DFT results

Al$_5$Cu$_3$ in P2/m, monoclinic was studied in r2SCAN meta-GGA, where its volume per atom equals 14 Å³ per atom.
Within HISS, titanium disulfide (TiS$_2$) in P4$_2$/mnm, tetragonal (2 GPa) is found to have a volume per atom of 19 Å³ per atom. Experimentally, TiS2 (C2/m) at ambient pressure has a volume of 39.12 Å³/atom (diffraction).
Fe$_2$Sr$_2$OS$_2$F$_2$ in I4/mmm, tetragonal was studied in r2SCAN meta-GGA, where its volume per atom equals 16 Å³ per atom. When it is measured, the volume is 16.32 Å³/atom (293 K, diffraction).
B2AsN in P-4m2 (+1% biaxial strain in the (001) plane) was studied in r2SCAN meta-GGA, where its volume per atom equals 10 Å³ per atom.
Within r2SCAN+rVV10, AlW$_6$Ge in Pm$\bar{3}$, cubic is found to have a volume per atom of 15 Å³ per atom.
CsYO$_2$ in P6$_3$/mmc, hexagonal was studied in MACE-MPA-0 (machine-learned potential), where its volume per atom equals 21 Å³ per atom.
Within r2SCAN meta-GGA, Rh$_5$Mg in R32, rhombohedral is found to have a volume per atom of 14 Å³ per atom.
Hg$_5$MgSe$_4$Te$_2$ in P3m1, trigonal ((0001) in-plane biaxial strain of -2%) was studied in PET-MAD-S 1.6 (machine-learned potential), where its volume per atom equals 30 Å³ per atom.
ZrTaCGe in P$\bar{6}$m2, hexagonal was studied in r2SCAN+SOC, where its volume per atom equals 15 Å³ per atom.
Within HISS, Ga5NP4 in R3m is found to have a volume per atom of 18 Å³ per atom.
CaSr$_2$Ra$_3$Se$_3$Te$_3$ in Cm, monoclinic was studied in DFT (PBEsol), where its volume per atom equals 36 Å³ per atom.
Zn$_4$CdSe$_4$Te in R3m, rhombohedral ((11$\bar{2}$0) in-plane biaxial strain of +1.6%) was studied in r2SCAN meta-GGA, where its volume per atom equals 25 Å³ per atom.
Within OFR2, PdLaGe$_2$Si in I4mm, tetragonal ((100) in-plane biaxial strain of -1%) is found to have a volume per atom of 19 Å³ per atom.
Within rMS-RPBEl, RhPdSc$_2$ in P4/mmm, tetragonal is found to have a volume per atom of 18 Å³ per atom.
Within GFN1-xTB (tight binding), lead diselenide (PbSe$_2$) in I4/mcm, tetragonal is found to have a volume per atom of 23 Å³ per atom.
Within PET-OMat-S (machine-learned potential), GaTi$_2$B$_3$ in Imm2, orthorhombic is found to have a volume per atom of 11 Å³ per atom.